First-principles data

LiCuMnO4 in Imma, no. 74 / r2SCAN+U / theoretical least direct gap: 1.13 eV
NdMn3V4O12 in R-3, no. 148 / HSE06 (remark: 4f levels left out) / theoretical least direct gap: 1.60 eV
Ac6CmO12 in R-3, no. 148 / HSE06 / theoretical least direct gap: 1.63 eV / theoretical band gap with spin-orbit coupling: 1.59 eV
Li3Co3FeO8 in C2/m / HSE06 / theoretical least direct gap: 2.70 eV
C7H8N2O3 in Pnma, no. 62 / HSE06 / theoretical least direct gap: 2.33 eV / theoretical band gap with spin-orbit coupling: 2.26 eV
yellow-phase cesium lead triiodide / HSE06 / theoretical least direct gap: 3.25 eV / theoretical band gap with spin-orbit coupling: 2.50 eV / theoretical least direct gap with spin-orbit coupling: 2.53 eV
Tl3Y2ScS6 in C2/m, no. 12 / HSE06 / theoretical least direct gap: 2.41 eV / theoretical band gap with spin-orbit coupling: 1.66 eV / theoretical least direct gap with spin-orbit coupling: 2.17 eV
sodium silicide in C2/c, no. 15 / HSE06 / theoretical least direct gap: 1.77 eV / theoretical band gap with spin-orbit coupling: 1.67 eV
KTlRuO4 in P-1, no. 2 / HSE06 / theoretical least direct gap: 2.30 eV
Tl2ZnCoF6 in Fm-3m, no. 225 / HSE06 / theoretical least direct gap: 4.76 eV / theoretical band gap with spin-orbit coupling: 4.66 eV
C12H21ClO3Sn2 in P-1, no. 2 / HSE06 / theoretical least direct gap: 5.38 eV / theoretical band gap with spin-orbit coupling: 5.35 eV / theoretical least direct gap with spin-orbit coupling: 5.39 eV
RbScP2S6 in Fdd2 / r2SCAN+rVV10 / theoretical least direct gap: 2.89 eV
Nd5As2O10Cl in C2/m, no. 12 / HSE06 (remark: 4f levels left out) / theoretical least direct gap: 4.50 eV
lithium tungsten oxide in R-3, no. 148 / HSE06 / theoretical least direct gap: 6.83 eV / theoretical band gap with spin-orbit coupling: 6.74 eV / theoretical least direct gap with spin-orbit coupling: 6.79 eV; vs measured: optical gap = 3.5 eV (indirect-transition Tauc fit, Kubelka-Munk Tauc plot)
inverse spinel magnesium gallate in P4122, no. 91 / HSE06 / theoretical least direct gap: 4.90 eV / theoretical band gap with spin-orbit coupling: 4.76 eV
Bi(SH)S in Pnma / HSE06 / theoretical least direct gap: 2.84 eV / theoretical band gap with spin-orbit coupling: 1.64 eV / theoretical least direct gap with spin-orbit coupling: 2.00 eV
ordered RbSr0.5Ca0.5Br3 in P21/c, no. 14 / HSE06 / theoretical least direct gap: 5.89 eV / theoretical band gap with spin-orbit coupling: 5.71 eV / theoretical least direct gap with spin-orbit coupling: 5.71 eV
K2NaIrH6 in Fm-3m / HSE06 / theoretical least direct gap: 3.89 eV / theoretical band gap with spin-orbit coupling: 3.53 eV / theoretical least direct gap with spin-orbit coupling: 3.55 eV
Tl2Fe2Cl7 in Cm, no. 8 / HSE06 / theoretical least direct gap: 2.88 eV / theoretical band gap with spin-orbit coupling: 2.31 eV
SnP2O7 in P-1 / HSE06 / theoretical least direct gap: 6.41 eV / theoretical band gap with spin-orbit coupling: 6.27 eV / theoretical least direct gap with spin-orbit coupling: 6.41 eV
GeCPH6Cl3 in P1, no. 1 / HSE06 / theoretical least direct gap: 4.05 eV / theoretical band gap with spin-orbit coupling: 3.95 eV
RbLiZrS3 in Cmcm, no. 63 / HSE06 / theoretical least direct gap: 2.46 eV / theoretical band gap with spin-orbit coupling: 2.19 eV
sørensenite (Na4Be2SnSi6O18·2H2O) / HSE06 / theoretical least direct gap: 6.15 eV / theoretical band gap with spin-orbit coupling: 6.15 eV / theoretical least direct gap with spin-orbit coupling: 6.15 eV
Ba2GdSbO6 in R-3, no. 148 / HSE06 / theoretical least direct gap: 5.66 eV / theoretical band gap with spin-orbit coupling: 5.64 eV; vs measured: Ba2GdSbO6 (Fm-3m): band gap = 4.46 eV (UV-Vis reflectance)
Na2ZnGe2Se6 in I4/mcm, no. 140 / HSE06 / theoretical least direct gap: 2.38 eV / theoretical band gap with spin-orbit coupling: 2.21 eV; vs measured: Na2ZnGe2Se6 (tetragonal): band gap = 2.36 eV
AuAlCr4S8 in F-43m, no. 216 / r2SCAN / theoretical least direct gap: 1.40 eV / theoretical band gap with spin-orbit coupling: 1.34 eV
Na8As2Po in Immm, no. 71 / r2SCAN+rVV10 / theoretical least direct gap: 0.65 eV / theoretical band gap with spin-orbit coupling: 0.60 eV
CsAgBaCl4 in P21/m, no. 11 / r2SCAN+rVV10 / theoretical least direct gap: 3.86 eV
Rb3CaGe2Cl9 in P-3m1, no. 164 / HSE06 / theoretical least direct gap: 3.26 eV / theoretical band gap with spin-orbit coupling: 3.22 eV
C11H12Cl3NO3 in P-1, no. 2 / HSE06 / theoretical least direct gap: 4.88 eV / theoretical band gap with spin-orbit coupling: 4.87 eV
Ba2Re6S11 in R-3c / HSE06 / theoretical least direct gap: 2.14 eV / theoretical band gap with spin-orbit coupling: 1.94 eV / theoretical least direct gap with spin-orbit coupling: 1.97 eV
NaLiMoCl6 in P-31c, no. 163 / HSE06 / theoretical least direct gap: 1.53 eV